Calculated properties

Formula	Space group	System	lab value	Method	Result
tetragonal PtAgCu6	P4/mmm, tetragonal	-	-	DFT-PBEsol	elastic stiffness constant C44 92.80 GPa; νH 0.339; speed of sound (longitudinal, polycrystalline) 4.747 km/s; transverse sound velocity vt of the polycrystalline aggregate 2.342 km/s; elastic Debye temperature θD 337.2 K
NaLi3PtO4	P1	-	-	DFT-r2SCAN	energy relative to the Cm ordering with 58% unlike pairs 77.79 meV atom⁻¹
rhombohedral Mn2Ni3AlS8	R-3m, rhombohedral	-	-	DFT (LDA)	theoretical bandgap 0.0 eV
orthorhombic LiAgAl2Sn2Se8	Imm2, orthorhombic	-	-	DFT-HSE06	theoretical bandgap 0.9 eV
orthorhombic La4In5Te13	Pbam, orthorhombic	-	-	SevenNet-0 (machine-learned potential)	min. optical phonon freq. at Γ (imag. as negative) -28.81 cm⁻¹
orthorhombic HfZrO2Se2	Pmm2, orthorhombic	P = 6 GPa	-	MACE-MPA-0 (machine-learned potential)	cell volume per atom 19 A^3/atom
orthorhombic lead(II) iodide	Pnma, orthorhombic	-	PbI2 (R-3m): volume 41.84 Å³/atom (diffraction)	DFT-HSE06	cell volume per atom 47 A^3/atom
cubic cesium hexafluoroaluminate	Fm-3m, cubic	-	volume 20.26 Å³/atom (diffraction)	DFT-PBEsol	cell volume per atom 20 A^3/atom